Simulation summary

At the CHGNet 0.3.0 (machine-learned potential) level, B20 ruthenium monosilicide (+3% [001] uniaxial strain) shows a cell volume per atom of 13.1 Å3/atom.

According to MACE-MPA-0 (machine-learned potential), Ag₂AlBS₄ (I4̄) ((001) plane strained biaxially by +1.5%) has a cell volume per atom of 19.2 Å3/atom.

At the LDA level, PdIn₂ (I4/mcm) shows a cell volume per atom of 19.5 Å3/atom.

According to PET-OMAD-S (machine-learned potential), CdRhPdZn (F4̄3m) has a cell volume per atom of 14.9 Å3/atom.

According to PBEsol, NbTi₅C₆ (P3̄m1) (+1.5% [0001] uniaxial strain) has a cell volume per atom of 10.2 Å3/atom.

According to MACE-MPA-0 (machine-learned potential), Na2LiO3 (Cm) has a cell volume per atom of 13.3 Å3/atom.

At the HSE06 level, Na₂ZnSnSeTe₃ (Cm) shows a cell volume per atom of 34.3 Å3/atom.

At the r2SCAN+SOC level, ordered In₀.₈Al₀.₂P₀.₂Sb₀.₈ (R3m) shows a cell volume per atom of 32.0 Å3/atom.

At the PET-MAD-S 1.6+D3(BJ) (machine-learned potential) level, CdAlGaSe₃Te (P1) shows a cell volume per atom of 27.2 Å3/atom.

At the r²SCAN level, ordered MgGeP₀.₅Sb₁.₅ (C2) shows a cell volume per atom of 28.7 Å3/atom.

At the HSE06 level, BeHg₂MgTe₄ (I4̄) shows a cell volume per atom of 31.1 Å3/atom.

In the lab, RhSb (Pnma) shows a volume of 18.23 Å³/atom (diffraction). At the r²SCAN level, RhSb (P213) shows a cell volume per atom of 18.6 Å3/atom.

According to PET-OMAD-S (machine-learned potential), ordered AlP₀.₂₅As₀.₅Sb₀.₂₅ (R3m) has a cell volume per atom of 23.6 Å3/atom.

At the r2SCAN-L level, VW₃CN₃ (Pmm2) shows a cell volume per atom of 10.0 Å3/atom.

According to AM05, ordered In₀.₈Al₀.₂N (R3m) has a cell volume per atom of 14.5 Å3/atom.

According to HSE06, GaZrCN (R3m) has a cell volume per atom of 12.9 Å3/atom.

At the HSE06 level, IrAl₅ (Pmmm) shows a cell volume per atom of 15.0 Å3/atom.

At the r²SCAN level, ordered In₀.₄Al₀.₆As (I4̄m2) shows a cell volume per atom of 25.0 Å3/atom.

According to OFR2, Cu₂InSnSb₂ (R3m) (remark: doubtful: it relaxed to a cell whose proportions differ from the given one's by over 8%) has a cell volume per atom of 22.3 Å3/atom.

At the MACE-MPA-0 (machine-learned potential) level, NiAuIn (Imma) (+2% [010] uniaxial strain) shows a cell volume per atom of 19.1 Å3/atom.

According to rev-vdW-DF2, rhodium aluminide (P2/m) has a cell volume per atom of 13.9 Å3/atom.

Experimentally, HfO2 (P21/c) has a volume of 11.53 Å³/atom (diffraction). According to r²SCAN, hafnium(IV) oxide (P4₂/nmc) has a cell volume per atom of 11.1 Å3/atom.

At the MACE-MPA-0 (machine-learned potential) level, In4NP2As (Pm) shows a cell volume per atom of 23.9 Å3/atom.

According to r²SCAN, ordered Ba₀.₂₅Sr₀.₇₅O₂ (Imm2) has a cell volume per atom of 18.4 Å3/atom.

At the r²SCAN level, ordered Sn₀.₅Ge₀.₅ (P6̄m2) shows a cell volume per atom of 28.8 Å3/atom.

Measurements on Pt2Si (I4/mmm) find a volume of 15.49 Å³/atom (diffraction). At the HSE06 level, Pt2Si (I4/mmm) shows a cell volume per atom of 15.3 Å3/atom.

According to r2SCAN+rVV10, Nb₃Cu (Cmmm) has a cell volume per atom of 16.6 Å3/atom.

At the HISS level, Pd2Te (P63/mmc) shows a cell volume per atom of 19.2 Å3/atom.

At the PBEsol level, AlB₂As₃ (I4̄m2) shows a cell volume per atom of 16.4 Å3/atom.

According to r²SCAN, In₆AlSb₇ (R3m) has a cell volume per atom of 34.4 Å3/atom.

At the PET-OMAD-S (machine-learned potential) level, ZrV₅N₆ (P3̄m1) shows a cell volume per atom of 9.0 Å3/atom.

According to GFN1-xTB (tight binding), ordered Zr₀.₂₅Ti₀.₇₅S₂ (R3̄m) has a cell volume per atom of 19.7 Å3/atom.